Calculated properties

## Cu8SeS4Te3 (Cmm2, No. 35)
PET-OMat-S (machine-learned potential) results
remark: without LO-TO splitting
ω_max(Γ): 351 1/cm

## KNaGeF6 (F-43m, No. 216)
SCAN results
remark: without LO-TO splitting
ω_max(Γ): 636 1/cm

## CuInSe2 (copper indium selenide) (P-4m2, No. 115)
PBE results
remark: without LO-TO splitting
ω_max(Γ): 197 1/cm
lab value: CuInSe2 (I-42d): highest zone-centre phonon = 212 cm⁻¹ (unpolarised far-infrared reflectivity)

## Al2NP (P-3m1, No. 164)
rev-vdW-DF2 results
remark: without LO-TO splitting
ω_max(Γ): 490 1/cm

## InAs (indium monoarsenide), under uniaxial strain of +1.5% in the [111] direction, other dimensions fixed
GFN1-xTB (tight binding) results
remark: without LO-TO splitting
ω_max(Γ): 222 1/cm
lab value: unstrained InAs (F-43m): highest zone-centre phonon = 215 cm⁻¹ (polycrystal, far-infrared reflectivity)

## MnCoB2 (P21/m, No. 11)
PET-OMat-S (machine-learned potential) results
remark: without LO-TO splitting
ω_max(Γ): 724 1/cm

## Cs2SnI6 (dicesium tin hexaiodide) (Fm-3m, No. 225)
PBE results
remark: without LO-TO splitting
ω_max(Γ): 150 1/cm

## w-boron nitride (P63mc, No. 186)
PBEsol+D3(BJ) results
remark: without LO-TO splitting
ω_max(Γ): 1124 1/cm
lab value: BN (hexagonal, P63/mmc): highest zone-centre phonon = 1370 cm⁻¹ (Lorentz oscillator parameters from literature infrared data)

## Rb2Ca2Cl5Br (Cmmm, No. 65)
rev-vdW-DF2 results
remark: without LO-TO splitting
ω_max(Γ): 284 1/cm

## RuCo2PdSi8 (Pmmm, No. 47)
MACE-MPA-0 (machine-learned potential) results
remark: without LO-TO splitting
ω_max(Γ): 360 1/cm

## PtCd3Se3Te (P4/mmm)
PET-MAD-S 1.6 (machine-learned potential) results
remark: without LO-TO splitting
ω_max(Γ): 175 1/cm

## TaSSe (P-6m2)
PBE+D3(BJ) results
remark: without LO-TO splitting
ω_max(Γ): 387 1/cm

## famatinite-type Ga3AlAs4, +1% equibiaxial strain in (100)
PET-OMat-S (machine-learned potential) results
remark: without LO-TO splitting
ω_max(Γ): 339 1/cm

## HfSSe (P3m1, No. 156), +1% [11-20] uniaxial strain
PBE+D3(BJ) results
remark: without LO-TO splitting
ω_max(Γ): 302 1/cm

## Na2PbO2 (P212121)
PBEsol results
remark: without LO-TO splitting
ω_max(Γ): 529 1/cm

## NbW6 (C2/m, No. 12)
GFN1-xTB (tight binding) results
remark: without LO-TO splitting
ω_max(Γ): 255 1/cm